When orthorhombic Au1 Sc2 (Pnma, No. 62) is calculated with r²SCAN, the bulk elastic modulus is 91 GPa.
In experiments on OsB2 (Pmmn), the volume is 9.14 Å³/atom (diffraction). We ran r2SCAN+rVV10 on RuB2-type OsB2 and found that its V/N is 9.1 Å³ per atom.
When tetragonal Al1 Pa3 (1 1 0) (I4/mmm, No. 139) is calculated with r2SCAN+rVV10, the E_surf is 2.02 J/m^2.
We ran r²SCAN on cubic As26 Ga27 S1 (F-43m, No. 216) and found that its crystal density is 5.20 g/cm3, its energy above the convex hull of competing phases is 23 meV/atom, its cohesive energy is 3.30 eV per atom and its density of states at the Fermi level is 0.08 per eV per atom.
When tetragonal As1 La2 Se1 (P4/mmm, No. 123) is calculated with r2SCAN+rVV10, the crystal density is 6.24 g/cm3, the cohesive energy is 5.66 eV per atom and the density of states at the Fermi level is 0.363 per eV per atom.